Simulation summary

MoCo₄Ga₃ [P4/mmm, No. 123] by PET-OMat-S (machine-learned potential) => volume 12.2 Å3/atom
SrHOF [P6₃mc, No. 186] by WC => conduction-band effective mass 0.48 m0
LaFeSi [P4/nmm, No. 129] by r2SCAN => unit-cell parameter a 4.081 Å, c-axis length 7.237 Å, ρ 6.140 g/cm3, nearest-neighbor distance averaged over all atoms 2.542 Å, smallest first-neighbour distance of silicon 2.311 Å, d_max from Si to its first coordination shell 2.311 Å; vs measured: a = 4.11, c = 7.16 Å (tetragonal layered 111-type, powder X-ray diffraction)
LiCuHgSiS₄ [I4̄, No. 82] by PET-OMat-S+D3(BJ) (machine-learned potential) => G_VRH 23.62 GPa, isotropic Young's modulus in the Voigt–Reuss–Hill (VRH) scheme 62.89 GPa, elastic tensor component C11 86.34 GPa, elastic tensor component C12 55.81 GPa, elastic tensor component C13 51.29 GPa, elastic tensor component C33 73.58 GPa
Sc₄PtAuAg₆ [I4mm, No. 107] by PBEsol => formation energy -0.51 eV per atom
NbMoPtNi [Pmmm, No. 47] by PBEsol+DMFT => largest local d moment surviving at long times in the paramagnet 0.186 μB, maximum equal-time d-shell moment 1.774 μB, quasiparticle mass enhancement 1/Z 1.227
TlAlF₆ [R3̄, No. 148] by r2SCAN => volume 12.6 Å3/atom
MgZn2F6 [P-31m] by PBEsol (remark: without LO-TO splitting) => top zone-centre optical mode 469 cm-1
MnCr₂PbSe₆ [R3, No. 146] by rSCAN => net spin moment 0.90 μ_B/atom
UNi4Sn [F-43m] by PBEsol => volume 14.0 Å3/atom
Ni3AgCuGa3 [Pmm2], -1.5% biaxial strain in the (100) plane by PBEsol => volume 12.7 Å3/atom
CaRuC [P4/nmm, No. 129], pressurized to 1.5 GPa by r2SCAN+SOC => average DOS within approximately ±0.2 eV of the Fermi level 0.437 states/eV per atom
In₄Al₃P₆Sb [R3m, No. 160] by HSE06 => computed minimum vertical band gap 1.169 eV
Mg3ZnSeS2Te [Fmm2] by HSE06 => volume 25.1 Å3/atom
Ga₂B₂N₃As [P3m1, No. 156], pressurized to 2 GPa by rev-vdW-DF2 => volume 12.0 Å3/atom
Na2La2SbCl5 [I4/mmm], at 1 GPa by evGW@r2SCAN => computed energy gap 0.23 eV
C₆H₂Br₂N₂O [P2₁2₁2₁, No. 19], pressurized to 2 GPa by OFR2 (remark: doubtful) => harmonic average of the effective mass of holes over crystal directions 5.735 m0
In₂Al₃AsP₄ [R3m, No. 160], (0001)-plane biaxial strain: +0.8% by PBEsol => conduction-band effective mass 0.36 m0
Co₃NiCu₂ [Amm2, No. 38] by AM05 => average DOS within approximately ±0.2 eV of the Fermi level 1.206 states/eV per atom, spin polarization around the Fermi energy -70.65 %, maximum local spin moment 1.617 μB
Nb₂VSiGe₅ [C2, No. 5] by LAK => average DOS within approximately ±0.2 eV of the Fermi level 0.415 states/eV per atom
Ti2CrRuN4 [P-6m2] by HISS => computed energy gap 0.00 eV
La₂Ni₂Au [Cmmm, No. 65] by MACE-MPA-0 (machine-learned potential) => volume 21.9 Å3/atom
Al₃In₃P₂N₃Sb [Pmm2, No. 25], (100)-plane biaxial strain: +1% by PBEsol => volume 18.4 Å3/atom
AgCuAlInSe₄ [I4̄, No. 82] by HSE03 => computed minimum vertical band gap 0.916 eV, harmonic average of the effective mass of holes over crystal directions 0.322 m0